ZrMo5N6 (C2/m, no. 12)
functional: AM05
mean density of states in a window of roughly ±0.4 eV centred on EF: 0.439 states/eV per atom

NaVO2 (C2/m, no. 12), +2.4% biaxial strain in the (100) plane
functional: WC
mean density of states in a window of roughly ±0.4 eV centred on EF: 0.590 states/eV per atom
largest local spin magnetic moment μ_spin: 1.229 Bohr magnetons
experimental value: unstrained NaVO2 (C2/m): ordered moment = 0.98 μB (powder, for V)

Hf3Ti2Si3 (P63/mcm, no. 193)
functional: r²SCAN
mean density of states in a window of roughly ±0.4 eV centred on EF: 0.502 states/eV per atom

LaMnSi (P4/nmm, no. 129), spins ferromagnetic
functional: GGA-PBE
mean density of states in a window of roughly ±0.4 eV centred on EF: 0.817 states/eV per atom
spin polarization ratio near the Fermi energy: -46.78 %
largest local spin magnetic moment μ_spin: 1.836 Bohr magnetons
experimental value: LaMnSi (P4/nmm): ordered moment = 3.27 μB (powder, for Mn, 1.4 K, neutron diffraction)

NbZrSi2O8 (P-4m2)
functional: GGA-PBEsol
remark: doubtful
mean density of states in a window of roughly ±0.4 eV centred on EF: 0.222 states/eV per atom

NbTiSi4 (C2/m, no. 12), +1.5% biaxial strain in the (001) plane
functional: WC
mean density of states in a window of roughly ±0.4 eV centred on EF: 0.426 states/eV per atom

Ni, spins alternating (111) planes
functional: r²SCAN
remark: doubtful
mean density of states in a window of roughly ±0.4 eV centred on EF: 1.558 states/eV per atom

ordered Sb2Se0.5S0.5 (P3m1, no. 156)
functional: LDA (VWN)
remark: doubtful
mean density of states in a window of roughly ±0.4 eV centred on EF: 0.467 states/eV per atom

ThB2C (R-3m, no. 166)
functional: vdW-DF-cx
mean density of states in a window of roughly ±0.4 eV centred on EF: 0.245 states/eV per atom

La2Pd4Ga3Al3 (P6/mmm), +2% biaxial strain in the (10-10) plane
functional: revPBE
mean density of states in a window of roughly ±0.4 eV centred on EF: 0.430 states/eV per atom

In2AlN2As (Pm), -0.8% biaxial strain in the (010) plane
functional: r²SCAN
mean density of states in a window of roughly ±0.4 eV centred on EF: 0.081 states/eV per atom

ordered NiGe0.125Si0.875 (Cm, no. 8)
functional: GGA-PBE
mean density of states in a window of roughly ±0.4 eV centred on EF: 0.297 states/eV per atom

Pt2Ni6GeSi3 (Pm)
functional: r²SCAN
remark: doubtful: the average over energy may be far from the value at the Fermi level itself, and can even change the other way
mean density of states in a window of roughly ±0.4 eV centred on EF: 0.357 states/eV per atom

BaNi2PAs (P4mm), no spin
functional: TPSS
remark: doubtful
mean density of states in a window of roughly ±0.4 eV centred on EF: 0.703 states/eV per atom

Ru6CoNiSi4 (Pm, no. 6)
functional: GGA-PBE
mean density of states in a window of roughly ±0.4 eV centred on EF: 0.894 states/eV per atom

ordered TaS0.75Se1.25 (Pm, no. 6)
functional: optB88-vdW
remark: doubtful
mean density of states in a window of roughly ±0.4 eV centred on EF: 0.631 states/eV per atom

TiTaNbC3 (Pm, no. 6), +4.5% shear strain between [001] and [100]
functional: r²SCAN
mean density of states in a window of roughly ±0.4 eV centred on EF: 0.309 states/eV per atom
E(ε) − E(0): 16.46 meV atom⁻¹
shear stress: 10.56 GPa

Cu2CdSnO4 (P312, no. 149), +1% biaxial strain in the (10-10) plane
functional: GGA-PBEsol
mean density of states in a window of roughly ±0.4 eV centred on EF: 0.176 states/eV per atom
E(ε) − E(0): 2.002 meV atom⁻¹
mean in-plane normal stress in the tension-positive convention: 2.329 GPa

CuGa2O4 (Fd-3m), on the lattice of MnGa2O4
functional: GGA-PBEsol
remark: doubtful
mean density of states in a window of roughly ±0.4 eV centred on EF: 0.493 states/eV per atom

TiTaNbCo9 (P4mm, no. 99)
functional: GGA-PBE
mean density of states in a window of roughly ±0.4 eV centred on EF: 1.106 states/eV per atom

LiSr2InSb2 (Pmn21, no. 31)
functional: GGA-PBEsol
remark: doubtful
mean density of states in a window of roughly ±0.4 eV centred on EF: 0.300 states/eV per atom

NbFe6Ge6 (P6/mmm, no. 191), spins alternating (0001) planes
functional: GGA-PBE
mean density of states in a window of roughly ±0.4 eV centred on EF: 0.747 states/eV per atom
largest local spin magnetic moment μ_spin: 2.055 Bohr magnetons
energy difference E − E(FM start): -43.94 meV per Fe atom
experimental value: NbFe6Ge6 (P6/mmm): ordered moment = 2.05 μB (for Fe, 2 K, powder neutron diffraction)

WMoSi4 (Cmme)
functional: optB88-vdW
mean density of states in a window of roughly ±0.4 eV centred on EF: 0.127 states/eV per atom

VW2Mo3C6 (P3m1, no. 156)
functional: revTPSS
mean density of states in a window of roughly ±0.4 eV centred on EF: 0.324 states/eV per atom

HfZrNb4N6 (C2/m, no. 12)
functional: PW91
mean density of states in a window of roughly ±0.4 eV centred on EF: 0.347 states/eV per atom

MnFe6Co (P4/mmm, no. 123), P4/mmm order with 100% unlike pairs
functional: revPBE
mean density of states in a window of roughly ±0.4 eV centred on EF: 0.902 states/eV per atom
spin polarization ratio near the Fermi energy: 29.96 %
largest local spin magnetic moment μ_spin: 2.411 Bohr magnetons

CoCuAl2 (P3m1, no. 156)
functional: GGA-PBEsol
mean density of states in a window of roughly ±0.4 eV centred on EF: 0.598 states/eV per atom
spin polarization ratio near the Fermi energy: -29.96 %
largest local spin magnetic moment μ_spin: 1.692 Bohr magnetons

Fe7CoPdNi5 (P4mm, no. 99)
functional: GGA-PBEsol
remark: doubtful
mean density of states in a window of roughly ±0.4 eV centred on EF: 0.912 states/eV per atom
spin polarization ratio near the Fermi energy: -32.96 %

NiAgIn (P3m1, no. 156), on the lattice of NiCuIn
functional: GGA-PBE
mean density of states in a window of roughly ±0.4 eV centred on EF: 0.451 states/eV per atom

CrTe2 (Pa-3, no. 205), spins alternating (111) planes
functional: GGA-PBEsol
mean density of states in a window of roughly ±0.4 eV centred on EF: 0.700 states/eV per atom
largest local spin magnetic moment μ_spin: 2.610 Bohr magnetons
energy relative to the FM-initialized state: 63.93 meV per Cr atom

Sn4GeSi7 (Cm, no. 8), +2% uniaxial strain along [010], other dimensions held
functional: r2SCAN+rVV10
mean density of states in a window of roughly ±0.4 eV centred on EF: 0.089 states/eV per atom

W3Mo2Si10 (C2/m), +1% uniaxial strain along [001], other dimensions held
functional: GGA-PBEsol
mean density of states in a window of roughly ±0.4 eV centred on EF: 0.127 states/eV per atom
E(ε) − E(0): 1.820 meV atom⁻¹
uniaxial stress (tension positive): 4.541 GPa